First-principles data

Er3NiGaS7 in P63
functional: r2SCAN+rVV10
volume: 19.6 Å³ per atom

In15NbAs16 in I-43m
functional: r2SCAN+rVV10
volume: 28.0 Å³ per atom

CdK2GeS4 in I-42m
functional: r2SCAN+rVV10
volume: 23.9 Å³ per atom

Ti2Sn3O10 in Cmm2
functional: r2SCAN+rVV10
volume: 11.3 Å³ per atom

BiYO4 in P2/c
functional: DFT (r2SCAN)
volume: 13.2 Å³ per atom

ZnCa2P2 in Cmc2_1
functional: DFT (r2SCAN)
volume: 21.9 Å³ per atom

In2SrP2 in P6_3/mmc
functional: r2SCAN+rVV10
volume: 26.1 Å³ per atom
observed: volume = 25.86 Å³/atom (90 K, diffraction)

BiTlO3 in Pna2_1
functional: rev-vdW-DF2
volume: 15.4 Å³ per atom

SnCs2Te4 in Pnma
functional: r2SCAN+rVV10
volume: 41.7 Å³ per atom

Ga3In2Y3O12 garnet
functional: hybrid DFT (HSE06)
volume: 12.4 Å³ per atom

HgBa in Pm-3m
functional: DFT (r2SCAN)
volume: 36.1 Å³ per atom

copper bismuth oxide in P4/ncc
functional: r2SCAN+U
volume: 15.1 Å³ per atom
observed: volume = 14.96 Å³/atom (75 K, diffraction)

ilmenite-type sodium bismuthate
functional: DFT (r2SCAN)
volume: 14.3 Å³ per atom
observed: volume = 14.31 Å³/atom (diffraction)

In3Ni2Li3 in R3m
functional: DFT (r2SCAN)
volume: 15.4 Å³ per atom

Mo2Ba3O9 in R-3c
functional: hybrid DFT (HSE06)
volume: 14.8 Å³ per atom

In5RhY in P4/mmm
functional: DFT (r2SCAN)
volume: 22.8 Å³ per atom

Mo31SnS64 in P-6m2
functional: r2SCAN+rVV10
volume: 18.2 Å³ per atom

Ne63Li in Fm-3m
functional: rev-vdW-DF2
volume: 23.9 Å³ per atom

Pd3Se2 in R32
functional: DFT (r2SCAN)
volume: 19.0 Å³ per atom

Zn2V3O8 in P31c
functional: r2SCAN+U
volume: 10.6 Å³ per atom

SrCuSF in P4/nmm
functional: r2SCAN+rVV10
volume: 16.5 Å³ per atom
observed: volume = 16.94 Å³/atom (diffraction)

Ti16Hf16C32O in R3m, spin polarisation off
functional: DFT (r2SCAN)
volume: 11.3 Å³ per atom

monoclinic TaS3 in P21/m
functional: r2SCAN+rVV10
volume: 18.7 Å³ per atom
observed: volume = 18.56 Å³/atom (diffraction)

AgCaGe in C2/m
functional: DFT (r2SCAN)
volume: 21.7 Å³ per atom